Calculated properties

r2SCAN meta-GGA predicts that Y<sub>2</sub>Ni<sub>3</sub>RhAs<sub>4</sub> (space group #115) has an ε<sub>2</sub>^inter(3 eV) of 13 and an ε<sub>2</sub>^inter(5 eV) of 9.1.
r2SCAN+rVV10 predicts that Rb3Ce2PaS6 (space group C2/m) has an average QTAIM charge of Rb of 0.79 e, an average QTAIM charge of Ce of 1.81 e, an average QTAIM charge of Pa of 2.15 e and an average QTAIM charge of S of -1.35 e.
r2SCAN meta-GGA gives ZrNiRuZn (space group #47) a 4d-projected local density of states at the Fermi level per eV per zirconium atom of 0.22, a 3d-projected local density of states at the Fermi level per eV per nickel atom of 0.14, a 4d-projected local density of states at the Fermi level per eV per ruthenium atom of 0.12 and a 3d-projected local density of states at the Fermi level per eV per zinc atom of 0.009.
r2SCAN meta-GGA predicts that La<sub>2</sub>CuZn<sub>3</sub> (space group #25) has an avg. Bader vol. (La) of 23.4 Å3, an avg. Bader vol. (Cu) of 20.7 Å3 and an avg. Bader vol. (Zn) of 21.7 Å3.
HSE06 hybrid DFT gives Cs<sub>3</sub>ZnH<sub>5</sub> (space group #140) a theoretical E<sub>g</sub>^dir of 3.70 eV and a theoretical band gap including spin-orbit coupling of 3.70 eV.
r2SCAN meta-GGA predicts that SrRh5Sb3 (space group Cmcm) has a real permittivity ε′ at 633 nm of -4.2 and an imaginary part of the dielectric function at 633 nm of 20.
r2SCAN+rVV10 predicts that C<sub>8</sub>H<sub>20</sub>Cl<sub>2</sub>CoN<sub>4</sub>O<sub>4</sub> (space group #2) has a cell volume per atom of 9.6 Å³ per atom. Experiment gives C8H20Cl2CoN4O4 (P-1) a volume of 10.23 Å³/atom (150 K, diffraction).
r2SCAN meta-GGA gives Sr<sub>2</sub>NiPt<sub>4</sub>Ga<sub>3</sub> (space group #115) a Ga 4p PDOS per atom integrated over occupied states of 2.3 and a centre of gravity of the occupied Ga 4p states with respect to the Fermi energy of -3.44 eV.
r2SCAN meta-GGA predicts that Ba5Pt2Ag (space group I4/mcm) has a wavelength at the reflectance minimum of 400 nm and a dip reflectivity R<sub>dip</sub> of 30 %.
r2SCAN meta-GGA gives Y2NiRh3Ga4 (space group P-4m2) an ε<sub>2</sub>^inter(0.5 eV) of 94, an ε<sub>2</sub>^inter(0.75 eV) of 57, an ε<sub>2</sub>^inter(1 eV) of 39, an ε<sub>2</sub>^inter(1.25 eV) of 26, an ε<sub>2</sub>^inter(1.5 eV) of 19 and an ε<sub>2</sub>^inter(2 eV) of 15.
r2SCAN+rVV10 predicts that CsPCl6 (space group R-3m) has a volumetric mass density of 2.80 g/cm^3.
r2SCAN meta-GGA predicts that Ta<sub>2</sub>Rh<sub>4</sub>Zn<sub>3</sub> (space group #12) has an ε<sub>2</sub>^inter(3 eV) of 21 and an ε<sub>2</sub>^inter(5 eV) of 11.
r2SCAN+rVV10 gives C<sub>7</sub>H<sub>19</sub>Cl<sub>2</sub>N<sub>3</sub>OPtS (space group #9) a Cl 3p PDOS per atom integrated over occupied states of 5.5 and a mean energy of the filled chlorine 3p states measured from the valence band edge of -2.14 eV.
r2SCAN meta-GGA predicts that Sc<sub>4</sub>Cu<sub>2</sub>AgAl (space group #166) has an Al-site V<sub>zz</sub> of -0.48 ×10²¹ V/m², an electric field gradient asymmetry η at the aluminum nucleus of 0.00, a size of the Al NMR quadrupolar coupling C<sub>Q</sub> of 1.69 MHz and an Al NQR frequency ν<sub>NQR</sub> (highest line) of 0.507 MHz.
r2SCAN+rVV10 predicts that C2H8CdCl3N (space group P21/c) has an incompressibility of 17 GPa.
r2SCAN meta-GGA predicts that Pd20Te7 (space group R-3) has an incompressibility of 124 GPa.
r2SCAN meta-GGA predicts that Sr<sub>2</sub>PdIn<sub>6</sub> (space group #164) has a plasma frequency ω<sub>p</sub> of 4.77 eV, a root-mean-square Fermi velocity of 6.96 ×10⁵ m/s, an electrical resistivity times electron MFP of 15.6 ×10⁻¹⁶ Ω m², a minimum plasma frequency of 4.53 eV, a highest plasma frequency ω<sub>p</sub> in any direction of 4.88 eV and a ρλ product along the best axis of 14.9 ×10⁻¹⁶ Ω m².
r2SCAN+rVV10 gives RbLiInBr<sub>3</sub> (space group #11) an electron effective mass m* of 1.20 m_e.
r2SCAN meta-GGA gives MgAgAu<sub>6</sub> (space group #187) an ε<sub>2</sub>^inter(0.5 eV) of 87, an ε<sub>2</sub>^inter(0.75 eV) of 27, an ε<sub>2</sub>^inter(1 eV) of 26, an ε<sub>2</sub>^inter(1.25 eV) of 17, an ε<sub>2</sub>^inter(1.5 eV) of 11 and an ε<sub>2</sub>^inter(2 eV) of 5.3.
r2SCAN meta-GGA predicts that CrTiO<sub>4</sub>(SO<sub>4</sub>) (space group #1) has a Cr 3d PDOS per atom integrated over occupied states of 3.8, a mean energy of the filled chromium 3d states measured from the valence band edge of -4.04 eV, a Ti 3d PDOS per atom integrated over occupied states of 1.9, a mean energy of the filled titanium 3d states measured from the valence band edge of -3.71 eV, a S 3p PDOS per atom integrated over occupied states of 1.2 and a mean energy of the filled sulfur 3p states measured from the valence band edge of -6.06 eV.
r2SCAN meta-GGA gives Zr<sub>6</sub>NiIr<sub>5</sub> (space group #71) an intensity reflection coefficient at 450 nm of 42 %, an intensity reflection coefficient at 550 nm of 44 %, an intensity reflection coefficient at 633 nm of 50 % and an intensity reflection coefficient at 650 nm of 52 %.
r2SCAN meta-GGA predicts that MnRuIr<sub>6</sub> (space group #187) has a theoretical band gap including spin-orbit coupling of 0.00 eV.
r2SCAN meta-GGA gives Pd<sub>3</sub>AuGa<sub>4</sub> (space group #146) a ρλ along the worst axis of 19.7 ×10⁻¹⁶ Ω m².
r2SCAN+U predicts that NiV<sub>2</sub>O<sub>6</sub> (space group #38) has an avg. Bader vol. (Ni) of 10.5 Å3, an avg. Bader vol. (V) of 7.1 Å3 and an avg. Bader vol. (O) of 16.5 Å3.